Calculated properties

Formula, Space group, System, Theory, Remark, Calculated band gap [eV], measured
ordered Ga0.5Al0.5N, No. 8, "(010) surface plane, d_slab = 4.8 Å", DFT-PBE, -, 1.55, -
PbHf2Si3N8, No. 5, -, DFT-PBE, -, 1.57, -
NbTaCN, No. 25, "(100) surface plane, d_slab = 7.8 Å", DFT-PBEsol, -, 0.00, -
cubic perovskite TiSrO3, -, -, GW (G0W0@PBE), -, 3.26, "band gap = 3.25 eV (perovskite, indirect)"
CrI2Cl, -, two-dimensional (2D) nanosheet, DFT-PBE, -, 1.24, -
Ga6Te3Se2S, -, two-dimensional (2D) nanosheet, DFT-HSE06, -, 2.00, -
ordered In0.4Ga0.6As, No. 5, -, HSE06@PBE, -, 0.73, "In0.4Ga0.6As (alloy, F-43m): band gap = 0.9 eV (polycrystal, direct, n-type, extrapolated to 0 K, optical absorption)"
ordered Mg0.5Cd0.5ZnGeO4, No. 44, -, DFT-HSE06, -, 3.07, -
Heusler VMn2Al, Fm-3m, "(110) surface, 4.1 Å film", DFT-PBEsol, doubtful, 0.00, -
SnSb2Te4, No. 166, "two-dimensional (2D) nanosheet, 1 layer thick", rev-vdW-DF2, -, 0.66, -
Ta2O5, Cm, -, DFT-PBEsol, -, 3.13, Ta2O5 (phase not stated): band gap = 3.9 eV
ordered Si0.25Ge0.75S2, No. 5, -, r2SCAN+rVV10, -, 1.87, -
MoNbTaP3, No. 38, -, DFT-PBEsol, -, 0.00, -
2H-ZnS, -, "(10-10) surface plane, d_slab = 6.5 Å", DFT-PBE, -, 2.53, "bulk ZnS (2H, P63mc): band gap = 3.89 eV"
GaAl2As3, P3m1, "(11-20) surface, 8.0 Å film", HSE06@PBE, -, 1.71, -
Cs2O, R-3m, "(11-20) surface, 6.4 Å film", AM05, -, 1.04, bulk Cs2O (R-3m): band gap = 2.0 eV (approximate)
PtLi2F6, No. 136, "(001) surface plane, d_slab = 13.7 Å", HSE06@PBE, -, 4.61, -
cubic K3Sb, -, -, DFT-HSE06, -, 1.85, "band gap = 1.4 eV (cubic, p-type photocathode)"
HfSSe, R3m, -, PBE0@PBE, -, 1.54, -
BiNaS2, No. 43, "(100) surface plane, d_slab = 9.9 Å", HSE06@PBE, -, 1.39, "BiNaS2 (alloy, Fm-3m): band gap = 1.4 eV (nanostructure, optical absorption)"
Mg3ICl5, No. 157, "two-dimensional (2D) nanosheet, thickness of 2 layers", HSE06@PBE, -, 6.01, -
ordered In0.5Sc0.5N, No. 8, "(010) surface plane, d_slab = 8.9 Å", rev-vdW-DF2, -, 1.22, -
WZ GaAs, -, "(10-10) surface plane, d_slab = 14.1 Å", HSE06@PBE, -, 1.24, bulk GaAs (F-43m): band gap = 1.35 eV (direct)
ordered GaP0.5As0.5, No. 31, "(100) surface plane, d_slab = 5.9 Å", DFT-r2SCAN, -, 0.54, "bulk GaP0.5As0.5 (alloy, F-43m): band gap = 2.05 eV"